hexagonal diamond Si (space group P6$_3$/mmc, No. 194), +2.4% biaxial strain in the (0001) plane
functional: SevenNet-0 (machine-learned potential)
remark: without LO-TO splitting
highest-frequency Γ mode without LO–TO splitting: 403 cm-1
lab value: unstrained Si (4-layer polytype, P63/mmc): highest zone-centre phonon 516 cm⁻¹ (powder, Raman at room temperature)

MoN (space group P6$_3$mc, No. 186)
functional: MACE-MPA-0 (machine-learned potential)
remark: without LO-TO splitting
highest-frequency Γ mode without LO–TO splitting: 564 cm-1

BiSBr, two-dimensional crystal, +1.5% biaxial strain in its plane
functional: GGA-PBEsol
remark: without LO-TO splitting
highest-frequency Γ mode without LO–TO splitting: 233 cm-1

Sn$_3$Pb$_3$Si$_2$ (space group Pmm2, No. 25)
functional: PET-OMat-S (machine-learned potential)
remark: without LO-TO splitting
highest-frequency Γ mode without LO–TO splitting: 298 cm-1

CdSnO$_3$ (space group R32, No. 155)
functional: PBE+D3
remark: without LO-TO splitting
highest-frequency Γ mode without LO–TO splitting: 594 cm-1

CuSiP$_2$ (space group I$\bar{4}$2d, No. 122)
functional: PET-OMat-S (machine-learned potential)
remark: without LO-TO splitting
highest-frequency Γ mode without LO–TO splitting: 447 cm-1

SnSeTe (space group R3m)
functional: PBE+D3(BJ)
remark: without LO-TO splitting
highest-frequency Γ mode without LO–TO splitting: 169 cm-1

CdZn$_3$O$_4$ (space group P3m1, No. 156)
functional: GGA-PBEsol
remark: without LO-TO splitting
highest-frequency Γ mode without LO–TO splitting: 561 cm-1

LaLuIn$_2$O$_6$ (space group R32, No. 155), on the lattice of LaBiIn2O6
functional: GGA-PBEsol
remark: without LO-TO splitting
highest-frequency Γ mode without LO–TO splitting: 594 cm-1

MnCoS (space group F$\bar{4}$3m, No. 216)
functional: SevenNet-l3i5 (machine-learned potential)
remark: without LO-TO splitting
highest-frequency Γ mode without LO–TO splitting: 243 cm-1

Cu3Au-type HfRh$_3$
functional: SevenNet-l3i5 (machine-learned potential)
remark: without LO-TO splitting
highest-frequency Γ mode without LO–TO splitting: 191 cm-1

hcp La
functional: AM05
remark: without LO-TO splitting
highest-frequency Γ mode without LO–TO splitting: 81 cm-1

willemite-II Si$_3$N$_4$ (space group I$\bar{4}$3d, No. 220), -1% biaxial strain in the (001) plane
functional: GGA-PBEsol
remark: without LO-TO splitting
highest-frequency Γ mode without LO–TO splitting: 931 cm-1
lab value: unstrained Si3N4 (P63/m): highest zone-centre phonon 1047 cm⁻¹ (Raman)

SnGeO$_2$ (space group P4/nmm, No. 129), -1.5% biaxial strain in the (001) plane
functional: rVV10
remark: without LO-TO splitting
highest-frequency Γ mode without LO–TO splitting: 521 cm-1

LiCu2SbI6 (space group P4/m)
functional: GGA-PBE
remark: without LO-TO splitting
highest-frequency Γ mode without LO–TO splitting: 319 cm-1

ferroelectric LiNbO3 (space group R3c), at 6 GPa
functional: GGA-PBE
remark: without LO-TO splitting
highest-frequency Γ mode without LO–TO splitting: 875 cm-1
lab value: LiNbO3 (R-3) at ambient pressure: highest zone-centre phonon 738 cm⁻¹ (powder, Raman scattering)

ZnSnF$_6$ (space group Pm, No. 6)
functional: SevenNet-0+D3(BJ) (machine-learned potential)
remark: without LO-TO splitting
highest-frequency Γ mode without LO–TO splitting: 593 cm-1

GdInGa$_2$O$_6$ (space group Cm, No. 8)
functional: SevenNet-l3i5 (machine-learned potential)
remark: without LO-TO splitting
highest-frequency Γ mode without LO–TO splitting: 642 cm-1

wurtzite MgSe
functional: PET-MAD-S 1.6 (machine-learned potential)
remark: without LO-TO splitting
highest-frequency Γ mode without LO–TO splitting: 296 cm-1

PtNiGeSi (space group Pm)
functional: MACE-MPA-0 (machine-learned potential)
remark: without LO-TO splitting
highest-frequency Γ mode without LO–TO splitting: 368 cm-1

ceria (CeO$_2$) (space group Fm$\bar{3}$m, No. 225), +4.5% uniaxial strain along [111]
functional: GGA-PBE
remark: without LO-TO splitting
highest-frequency Γ mode without LO–TO splitting: 411 cm-1
lab value: unstrained CeO2 (cubic fluorite, Fm-3m): highest zone-centre phonon 464 cm⁻¹ (ceramic, 300 K, Raman scattering)

fluorite-type PtSn$_2$ (space group Fm$\bar{3}$m, No. 225)
functional: GGA-PBE
remark: without LO-TO splitting
highest-frequency Γ mode without LO–TO splitting: 136 cm-1

B2 ScRu (space group Pm-3m), at 12 GPa
functional: MACE-MPA-0 (machine-learned potential)
remark: without LO-TO splitting
highest-frequency Γ mode without LO–TO splitting: 191 cm-1

AlGa (space group P4/mmm, No. 123), at 6 GPa
functional: MACE-MPA-0 (machine-learned potential)
remark: without LO-TO splitting
highest-frequency Γ mode without LO–TO splitting: 270 cm-1

rock salt CdS
functional: MACE-MPA-0 (machine-learned potential)
remark: without LO-TO splitting
highest-frequency Γ mode without LO–TO splitting: 123 cm-1
lab value: CdS (F-43m): highest zone-centre phonon 246 cm⁻¹ (film, 4.1 nm, 100 K, in situ resonant Raman)

ScH2F (space group P4/mmm)
functional: GGA-PBE
remark: without LO-TO splitting
highest-frequency Γ mode without LO–TO splitting: 1425 cm-1

InGaP$_2$ (space group P$\bar{4}$m2, No. 115), on the lattice of InGaAs2
functional: GGA-PBE
remark: without LO-TO splitting
highest-frequency Γ mode without LO–TO splitting: 278 cm-1
lab value: unstrained InGaP2 (alloy, F-43m): highest zone-centre phonon 372 cm⁻¹ (infrared transmission)

Ge$_5$Si$_3$ (space group P3m1, No. 156), -2.4% uniaxial strain along [11-20], other dimensions held
functional: GGA-PBEsol
remark: without LO-TO splitting
highest-frequency Γ mode without LO–TO splitting: 483 cm-1

wurtzite BeS, at 5 GPa
functional: GGA-PBEsol
remark: without LO-TO splitting
highest-frequency Γ mode without LO–TO splitting: 644 cm-1

wurtzite ZnS (space group P6$_3$mc, No. 186)
functional: optB88-vdW
remark: without LO-TO splitting
highest-frequency Γ mode without LO–TO splitting: 331 cm-1
lab value: ZnS (F-43m): highest zone-centre phonon 278 cm⁻¹ (at 16 K, by Raman scattering)

ZrGeO4 (space group I-4m2)
functional: MACE-MPA-0+D3(BJ) (machine-learned potential)
remark: without LO-TO splitting
highest-frequency Γ mode without LO–TO splitting: 697 cm-1
lab value: ZrGeO4 (I41/a): highest zone-centre phonon 802 cm⁻¹ (powder, Raman spectroscopy)

cubic perovskite SrHfO$_3$
functional: GGA-PBE
remark: without LO-TO splitting
highest-frequency Γ mode without LO–TO splitting: 567 cm-1